Calculated properties

compound, space group, case, lab value, method, remark, result
Zr6AlTe2, P31m, "neutral Al self-interstitial, 27 atoms per supercell", -, HISS, -, density of states N(E) averaged over approximately EF ± 0.4 eV 0.473 states/eV per atom
CuPS, Pnma, "(0 1 0) facet, 5.3 Å slab", -, HSE06, doubtful: it includes the strain energy of another functional's geometry, surface formation energy 0.37 J m⁻²
Hf6Sb2As, P-62m, -, -, PBEsol, without LO-TO splitting, highest Γ-point phonon frequency 277 1/cm
Fe8Co7Ni, I4/mmm, "neutral Co vacancy defect (site 2 of 4), 32 atoms per supercell", -, r2SCAN, -, mean outward relaxation of the nearest neighbours around the defect -0.079 Å; maximum host-atom displacement 0.087 Å
Hf5Si3, P63/mcm, "Sb at the Si position, 1 in every 12 substituted", -, optB86b-vdW, doubtful: it includes the strain energy of another functional's geometry, substitution energy E_sub 0.98 eV
La2Zn5Al3, P-4m2, "neutral C interstitial, vs. pure elements, 30 atoms/cell", -, r2SCAN, -, E_f 1.26 eV
Ti3FeIr2, P4/mmm, "(1 1 0) facet, 10.3 Å slab", -, PBEsol, -, density of states N(E) averaged over approximately EF ± 0.2 eV 0.891 states/eV per atom
Sc2InN3, Pmmn, "(0 1 0) facet, 6.8 Å slab", -, r2SCAN+SOC, doubtful: it includes the strain energy of another functional's geometry, surface formation energy 1.18 J m⁻²
Sr2YSbO6, P21/c, "(0 1 0) facet, 11.7 Å slab", -, PBEsol, -, calculated Eg (direct) 2.285 eV
Ba2SiSe2S2, P21/m, -, -, HSE06, -, mixing energy relative to Ba2SiSe4 and Ba2SiS4 in the P21/m structure 21.77 meV per atom
TaNbCl6Br2, C2, -, -, HSE06+D3, -, G_VRH 6.42 GPa; Hill-averaged Young's modulus 16.47 GPa; mixing energy relative to NbCl3Br and TaCl3Br in the C2/m structure -3.998 meV per atom; Poisson's ratio (Voigt–Reuss–Hill average) 0.283
Mg5Ni, P4/mmm, "(1 0 1) facet, 9.0 Å slab", -, r2SCAN, -, WF 3.38 eV
Ti5Ga2Sn, Fmmm, -, -, AM05, -, density of states N(E) averaged over approximately EF ± 0.4 eV 1.274 states/eV per atom
Mg3Cd3S4Te2, P3m1, "Sb substituting for Te (next to 3 Cd and 1 Mg), 1 in 8", -, r2SCAN, -, a-axis lattice constant 4.228 Å; unit-cell parameter c 21.06 Å; mean dopant–neighbour distance over the 4 closest atoms 2.743 Å; atomic volume change ΔΩ/Ω0 -0.265 %
SrPdTe, P-6m2, "neutral antisite Pd on the Te sublattice (site 1 of 2), vs. pure elements, 36 atoms/cell", -, PBEsol, -, E_f 2.53 eV
ramsdellite-type TiO2, -, -, volume = 11.43 Å³/atom (diffraction), PBEsol, -, volume per atom 11.3 Å3/atom
Ir2Co3Ag, P3m1, -, -, SevenNet-0 (machine-learned potential), -, lowest optical-branch frequency at the BZ center (negative for an imaginary mode) 39.32 1/cm
Ru2CoAl3, P4/mmm, "neutral Ru vacancy defect, vs. pure elements, 24 atoms/cell", -, LDA, -, E_f 1.36 eV
In5AlNP5, P1, "O at the N position, 1 in every 4 substituted", -, MACE-MPA-0 (machine-learned potential), -, substitution energy E_sub -2.66 eV
Hf4Te3SH4Br4, R3m, -, -, DD-RSH-CAM, -, calculated bandgap energy 2.34 eV
Co2PdNi2, -, "slab model of the (10-11) surface, thickness ≈ 9 Å, indices referred to the ordered cell, Cu substituted for the outermost Pd", -, PBEsol, -, density of states N(E) averaged over approximately EF ± 0.2 eV 1.259 states/eV per atom; spin polarisation in the vicinity of the Fermi level -72.00 %; maximum local spin moment 1.895 μB
Y3C2, R-3m, "(11-20) facet, 9.0 Å slab", -, r2SCAN, -, mean NN distance 2.325 Å; film thickness (nucleus to nucleus) 7.192 Å; minimum interatomic distance 2.236 Å
Fr4OCl2, I4/mmm, -, -, HSE12s, -, calculated max. energy gap near EF 1.358 eV; calculated energy gap between occupied and unoccupied states 1.358 eV
Ba2Ag2Se3, P-1, "Pb at the Ag position (site 2 of 2), 1 in every 8 substituted", -, r2SCAN, -, substitution energy E_sub 1.06 eV